Crystal & Symmetry & Case & experiment & Theory & Remark & Result \\
\hline
rhombohedral Ru$_4$GeSi$_3$ & R3 & $\mathrm{Co_{Ru}}$ defect (next to 1 Ge, 6 Ru and 6 Si), 1/16 substitution & - & PBE & - & net spin moment of the cell 1 μB; largest spin moment on one atom 0.772 μB \\
cubic MnFe$_2$O$_4$ & Fd$\bar{3}$m & - & - & PBEsol & doubtful & density of states within about 0.4 eV of the Fermi level 0.746 states/eV per atom; spin polarisation near the Fermi level -70.04 % \\
(001)-oriented alpha-Sn surface & - & 6.6-Å-thick slab passivated with hydrogen & - & revPBE & - & surface energy relative to the bulk and H2 molecules 0.550 J/m² \\
(001)-oriented monoclinic Ni$_3$Al$_4$ surface & C2/m & 4.5 Å thin film & - & PBEsol & - & work function 4.51 eV \\
Co6Fe4NiPt & Fmm2 & - & - & PBEsol & - & density of states within about 0.4 eV of the Fermi level 1.162 states/eV per atom; spin polarisation near the Fermi level -41.55 %; largest spin moment on one atom 2.568 μB; energy of mixing from Co3Fe2Ni and Co3Fe2Pt in the Pmm2 structure -3.832 meV/atom \\
(100)-oriented orthorhombic BiPO$_4$ surface & Cmcm & 10.5 Å thin film & - & LDA & - & ionization potential 7.71 eV \\
Cd2ZnS2Se & P3m1 & (11-20) surface, 4.1 Å film & - & PBE & - & electron affinity 3.81 eV \\
trigonal Hf$_3$ZrS$_4$Se$_4$ & P3m1 & atomically thin sheet, 2L & - & r2SCAN+rVV10 & - & theoretical smallest direct gap 0.891 eV \\
WSSe & P-6m2 & Cl substituting for S, 1 in 8 & - & PBE+D3(BJ) & - & lattice constant a 3.215 Å; lattice constant c 12.46 Å; mean distance from the doped site to its 3 nearest neighbours 2.534 Å; change in volume per atom 0.280 % \\
trigonal HfSTe & P3m1 & $\mathrm{V_{Te}}^{×}$ defect (site 1 of 4), 36-atom cell, chemical potentials of the pure elements & - & PBE+D3(BJ) & - & defect formation energy 2.88 eV \\
(100)-oriented tetragonal NbAs surface & I4$_1$md & 3.4 Å thin film & bulk NbAs (I41md): band gap 0 eV (a metal, no gap) & PBE & - & theoretical band gap 0.00 eV \\
orthorhombic CoNiSi$_2$ & Pmc2$_1$ & $\mathrm{V_{Si}}^{×}$ defect (next to 4 Co, 2 Ni and 2 Si), periodic cell with 32 atoms & - & PBEsol & - & mean outward shift of the defect site's first shell of neighbours 0.002 Å; largest shift of a host atom 0.111 Å \\
monoclinic InGaSe$_2$ & C2/m & - & - & PBE+D3(BJ) & - & hole mass (harmonic mean over directions) 0.265 m_e; shear modulus (Hill average) 18.94 GPa; Young's modulus (Hill average) 46.77 GPa; Poisson's ratio (Hill average) 0.235 \\
HgTe & F-43m & (110) surface, 11.5 Å film & HgTe (F-43m): ionisation energy 5.5 eV (photoelectric threshold) & r2SCAN & - & ionization potential 5.06 eV \\
TaNbS4 & P2/m & sheet, 1 layer & - & RPBE & - & density of states within about 0.2 eV of the Fermi level 0.489 states/eV per atom \\
(010)-oriented orthorhombic PtSi surface & - & 9.0 Å thin film & PtSi (Pnma): work function 4.97 eV & PBE & - & work function 4.97 eV \\
(100)-oriented orthorhombic HfWO$_4$ surface & Cmmm & 10.2 Å thin film & - & RPBE & - & work function 4.50 eV \\
rhombohedral NaScSTe & R3m & - & - & MS2 & doubtful: it includes the strain energy of another functional's geometry & energy of formation -1.55 eV per atom \\
(110)-oriented tetragonal CdZnTe$_2$ surface & I$\bar{4}$2d & 6.7 Å thin film & - & HSE06 & - & electron affinity 3.41 eV \\
6R-PbI$_2$ & - & atomically thin sheet, 2L & - & rev-vdW-DF2 & - & electron affinity 4.02 eV \\
cubic Sn$_3$PbTe$_4$ & Pm$\bar{3}$m & - & - & PBE & - & density 6.642 g/cm³; mean distance to the nearest neighbour 3.225 Å; lattice constant a 6.451 Å; mean distance from Sn to its 6 nearest neighbours 3.225 Å; mean distance from Pb to its 6 nearest neighbours 3.225 Å \\
monoclinic In$_3$AuSn & Cm & - & - & PBEsol & - & density of states within about 0.2 eV of the Fermi level 0.372 states/eV per atom \\
(111)-oriented cubic Cs$_2$SeBr$_6$ surface & Fm$\bar{3}$m & 6.2 Å thin film & - & r2SCAN & - & mean distance to the nearest neighbour 2.848 Å; distance between the film's outermost nuclei 2.999 Å; shortest distance between two atoms 2.597 Å \\
rhombohedral NaLiNb$_2$O$_6$ & R3 & - & - & rSCAN & - & theoretical band gap 3.56 eV \\